DFT results

PtCs2I3F3 (Fmm2) by PBE0 -> theoretical E_g (direct) 2.267 eV
Cu2CoMo (Amm2) by DFT (PBE) -> average volume per atom 12.6 Å³/atom
Bi4Y2Mg3 (P-43m) by DFT (PBEsol) -> hole effective mass m_h* harmonically averaged over directions 0.313 m_e
Ni2PdPt3Fe2 (Pmm2), uniaxially strained by -2.4% along [001], zero transverse strain by DFT (PBEsol) -> average DOS within approximately ±0.2 eV of the Fermi level 0.929 states/eV per atom, electron spin polarization in an energy window around E_F -52.11 %, maximum atom-resolved spin moment 3.061 Bohr magnetons, uniaxial stress σ (positive in tension) -8.044 GPa
GaCuS2 (P63/mmc) by SevenNet-l3i5 (machine-learned potential) -> average volume per atom 19.9 Å³/atom; vs experiment: GaCuS2 (I-42d): volume 18.72 Å³/atom (diffraction)
Pt6Ge2Si (P-62m) by DFT (PBE) -> average DOS within approximately ±0.2 eV of the Fermi level 0.222 states/eV per atom
CuCo2 (I4/mmm) by r2SCAN meta-GGA -> theoretical electronic band gap 0.00 eV
Ga6P4SbAs (Cm) by GFN1-xTB (tight binding) (remark: without LO-TO splitting) -> highest-frequency Γ mode without LO–TO splitting 328 cm^-1
GeP, sheet, -2.4% biaxial strain in its plane by DFT (PBEsol) -> average electron effective mass 0.29 m_e
LaScO3 (P3m1) by GW (G₀W₀@PBEsol) -> theoretical electronic band gap 5.38 eV; vs experiment: LaScO3 (Pnma): band gap 6.0 eV (onset of optical conductivity)
RhLi (P-6m2), under biaxial strain of -2% in the (0001) plane by PBEsol+SOC -> average Fermi velocity 4.415 10⁵ m/s
BiRbCs2F6 (Fm-3m) by PET-MAD-S 1.6 (machine-learned potential) (remark: without LO-TO splitting) -> highest-frequency Γ mode without LO–TO splitting 447 cm^-1